Calculated properties

1. hexagonal AcF₃ (P6₃/m, no. 176): r2SCAN K_0 46 GPa
2. trigonal NaO₆VW (P3, no. 143): PBEsol average volume per atom 12.6 Å^3/atom
3. monoclinic ordered B₂Se₂.₅S₀.₅ (P2₁/c, no. 14): HSE06+D3 average volume per atom 21.5 Å^3/atom
4. PbFCl-type BrEuF (P4/nmm, no. 129): PBE0 DFT-PBE0 energy gap E_g 3.92 eV
5. orthorhombic Cs₂Pt₂Sr (Ibam, no. 72): PBE formation energy -0.19 eV per atom
6. bismuthinite (Bi2S3) (Pnma): r2SCAN with spin-orbit coupling r²SCAN band gap including spin–orbit coupling 1.14 eV; vs experiment: band gap 1.3 eV (orthorhombic)
7. monoclinic LiO (C2/m, no. 12): a learned potential, on a structure that the potential relaxed and DFT didn't volume of the MLFF-optimized structure without DFT optimization 8.72 Å^3/atom, MLIP formation energy (MLIP-relaxed structure, no DFT relaxation) -1.623 eV per atom, MLP-predicted formation energy with respect to competing phases for a structure relaxed by the MLP only, without DFT 21 meV per atom; vs experiment: Li2O2 (P63/mmc): formation enthalpy -634.3 kJ/mol (298.15 K); LiO (P63/mmc): volume 8.47 Å³/atom (diffraction)
8. WMnFe3Ge2 (R3m): PBE average volume per atom 13.0 Å^3/atom
9. tetragonal Ag₂GeHgTe₄ (I4̄, no. 82): r2SCAN theoretical density 6.41 g/cm^3, cohesive energy (E_coh) 2.52 eV per atom
10. TbNbO4 (P2/c): r2SCAN formation energy -3.35 eV per atom
11. HSBr (P21): rev-vdW-DF2 average volume per atom 19.8 Å^3/atom
12. Li3Al2H8(BH4) (P21/c): DD-RSH-CAM theoretical band gap 7.79 eV